DFT results

CaGeN (P4/nmm) by r2SCAN meta-GGA => average volume per atom 15.9 A^3/atom
Cu₇NiCr₈O₃₂ (P1̄) by r2SCAN+U => average volume per atom 11.7 A^3/atom
Ba₃Sr₄O₇ (R3̄m) by r2SCAN meta-GGA => average volume per atom 18.9 A^3/atom
U₂Co₃Si (P6₃/mmc), no spin by r2SCAN meta-GGA => average volume per atom 13.8 A^3/atom
LiScCr₂O₈ (C2/m) by r2SCAN+U => average volume per atom 12.6 A^3/atom
TlSmW₂O₈ (C2/c) by HSE06 hybrid DFT => average volume per atom 13.8 A^3/atom; vs measured: volume = 13.82 Å³/atom (diffraction)
Ti₂NbSn (Fm3̄m) by GGA-PBEsol => average volume per atom 17.3 A^3/atom
Sc3GaC3 (Pmma) by r2SCAN+rVV10 => average volume per atom 14.3 A^3/atom
FeBi2 (I4/mcm) by r2SCAN meta-GGA => average volume per atom 23.8 A^3/atom
Hf₄Cd₄InAl (Cmmm), no spin by r2SCAN+rVV10 => average volume per atom 20.1 A^3/atom
CePd₂Zn₉ (I4₁/amd) by r2SCAN meta-GGA => average volume per atom 15.8 A^3/atom
Sc₄ZnGa₃ (Amm2) by r2SCAN meta-GGA => average volume per atom 19.4 A^3/atom
Zr6Ru7Al16 (Fm-3m) by r2SCAN meta-GGA => average volume per atom 16.0 A^3/atom
LaCu (Cmcm) by r2SCAN meta-GGA => average volume per atom 25.0 A^3/atom
Cu16MnMo7O32 (P1) by r2SCAN meta-GGA => average volume per atom 12.8 A^3/atom
Ca5Ir19P12 (P-62m) by r2SCAN meta-GGA => average volume per atom 15.1 A^3/atom; vs measured: volume = 15.05 Å³/atom (diffraction)
SrAu2F8 (I422) by r2SCAN meta-GGA => average volume per atom 16.5 A^3/atom
Zn₂SnS₄ (I4̄2m) by HSE06 hybrid DFT => average volume per atom 23.0 A^3/atom
CaSc₄O₆ (Cmcm) by r2SCAN meta-GGA => average volume per atom 11.6 A^3/atom
Cu₃PdO₆ (P2/m) by r2SCAN meta-GGA => average volume per atom 10.1 A^3/atom
delta-RbPbI₃ by r2SCAN+rVV10 => average volume per atom 42.3 A^3/atom
LiMgPtAl (P4/nmm) by r2SCAN meta-GGA => average volume per atom 15.1 A^3/atom
Zn₁₅SnGe₁₆O₄₈ (R3) by r2SCANh => average volume per atom 10.0 A^3/atom
CsSmSiS₄ (P2₁2₁2₁) by r2SCAN+rVV10 => average volume per atom 26.9 A^3/atom; vs measured: volume = 27.34 Å³/atom (diffraction)